First-principles data

PET-OMat-S+D3(BJ) (machine-learned potential) gives monoclinic Al4P2AsSb in Pm a lowest zone-center optical phonon frequency (negative if imaginary) of 38.68 cm-1. r²SCAN gives monoclinic magnesium tin zinc oxide MgSnZn2O4 in C2/m a formation energy per atom of -1.6 eV per atom. PET-OMAD-S (machine-learned potential) predicts that monoclinic barium hafnium hydride BaHfH6 in C2/m has a cell volume per atom of 9 Å^3/atom. PW91 predicts that MnP-type nickel monosilicide in Pnma (-1.2% uniaxial deformation along [001]) has a DOS within ~0.2 eV of EF of 0.268 states/eV per atom, a strain-induced change in total energy of 0.369 meV/atom and an applied uniaxial stress (σ > 0 for tension) of -1.133 GPa. revTPSS predicts that orthorhombic platinum palladium silicide PtPdSi2 in Pmn21 (+2% uniaxial deformation along [010]) has a DOS within ~0.2 eV of EF of 0.243 states/eV per atom. GGA-PBEsol predicts that orthorhombic W2Ti2Si3Ge in Pmm2 has a cell volume per atom of 15 Å^3/atom. GGA-PBEsol gives monoclinic Sn2GeN4 in P21/m a theoretical direct band gap of 0.533 eV. mBJ gives rhombohedral Ga2TeSe in R3m a theoretical Eg of 1.1 eV. Experiment gives GaTe0.5Se0.5 (alloy, monoclinic, C2/m) a band gap of 1.8 eV (nanostructure, photoluminescence).